{"formula": "Au8S", "sg": "F-43m", "case": "under 6 GPa", "xc": "PBEsol", "DOS within ~0.2 eV of E_F [states/eV per atom]": 0.135}
{"formula": "TiNbSi4", "sg": "I4/mmm", "case": "same cell size and shape as ScNbSi4", "xc": "PBEsol", "DOS within ~0.2 eV of E_F [states/eV per atom]": 0.755}
{"formula": "InTe2", "sg": "P-3m1", "case": "-1% biaxial strain in the (001) plane", "xc": "PBE", "DOS within ~0.2 eV of E_F [states/eV per atom]": 0.585, "strain energy per atom [meV per atom]": 1.331, "average in-plane normal stress (+ tensile, − compressive) [GPa]": -0.627}
{"formula": "CuGaSeTe", "sg": "P4/mmm", "xc": "r2SCAN", "DOS within ~0.2 eV of E_F [states/eV per atom]": 0.408, "avg. Fermi velocity v_F [10⁵ m/s]": 7.368}
{"formula": "TaC", "sg": "Fm-3m", "case": "on the lattice of VC", "xc": "LDA", "DOS within ~0.2 eV of E_F [states/eV per atom]": 0.255, "avg. Fermi velocity v_F [10⁵ m/s]": 10.87}
{"formula": "Zr6FeTe2", "sg": "P-62m", "case": "-3% biaxial strain in the (0001) plane", "xc": "PBEsol", "DOS within ~0.2 eV of E_F [states/eV per atom]": 1.061}
{"formula": "hcp gold", "xc": "LDA", "remark": "doubtful", "DOS within ~0.2 eV of E_F [states/eV per atom]": 0.319}
{"formula": "WP", "sg": "P-6m2", "case": "at 2.5 GPa", "xc": "RPBE", "DOS within ~0.2 eV of E_F [states/eV per atom]": 0.370, "avg. Fermi velocity v_F [10⁵ m/s]": 6.994}
{"formula": "CuTlO2", "sg": "R-3m", "xc": "PBE", "remark": "doubtful", "DOS within ~0.2 eV of E_F [states/eV per atom]": 0.490}
{"formula": "RuCo", "sg": "Cm", "case": "[001] axis strained uniaxially by -4.5%", "xc": "PBE", "DOS within ~0.2 eV of E_F [states/eV per atom]": 1.263, "spin polarisation of the electronic states near the Fermi level [%]": -2.53, "largest local magnetic moment (spin contribution) [μ_B]": 0.823}
{"formula": "CoNi", "sg": "Pm-3m", "xc": "r2SCAN+rVV10", "DOS within ~0.2 eV of E_F [states/eV per atom]": 1.135, "avg. Fermi velocity v_F [10⁵ m/s]": 3.632, "spin polarisation of the electronic states near the Fermi level [%]": -74.47, "largest local magnetic moment (spin contribution) [μ_B]": 1.964, "experiment": "CoNi (alloy, Fm-3m): ordered moment 1.8 μB (for Co, neutron diffuse scattering)"}
{"formula": "Zr3NiSi4", "sg": "Pm", "xc": "PBEsol", "DOS within ~0.2 eV of E_F [states/eV per atom]": 0.504}